When Cs₃TeF [Pm3̄m] is calculated with PET-OMAD-S+D3(BJ) (machine-learned potential), the volume per atom is 36.0 A^3/atom.
We ran PBEsol on aluminium phosphide (AlP) [I4/m] (P = 1 GPa) and found that its volume per atom is 16.5 A^3/atom.
We ran r2SCAN on BaPtZn2Si [I4mm] and found that its volume per atom is 20.6 A^3/atom.
We ran HSE06 on Ba2ZnGe [Fm-3m] and found that its volume per atom is 33.5 A^3/atom.
We ran HSE06 on VPt₃ [Pm3̄m] (uniaxial strain ∥ [001]: -3%) and found that its volume per atom is 14.7 A^3/atom. In the lab, unstrained VPt3 (Pm-3m) shows a volume of 14.59 Å³/atom (diffraction).
We ran PET-OMAD-S (machine-learned potential) on SnGe5Se5Te [P3m1] and found that its volume per atom is 23.3 A^3/atom.
When Sn₄Se₃Te [R3̄m] (under biaxial strain of +0.75% in the (0001) plane) is calculated with r2SCAN, the volume per atom is 28.6 A^3/atom.
We ran r2SCAN+SOC on Ta₅Nb [Cmmm] and found that its volume per atom is 18.0 A^3/atom.
When TaCuZn₂ [P4/mmm] is calculated with vdW-DF-C09, the volume per atom is 13.9 A^3/atom.
When cuprous telluride (Cu₂Te) [P6₃/mmc] is calculated with HSE06, the volume per atom is 19.9 A^3/atom.
When CsTlZrBr₆ [R3] is calculated with r2SCAN+rVV10, the volume per atom is 33.3 A^3/atom.
We ran r2SCAN on La₂Pd₂Sn [Immm] and found that its volume per atom is 24.4 A^3/atom.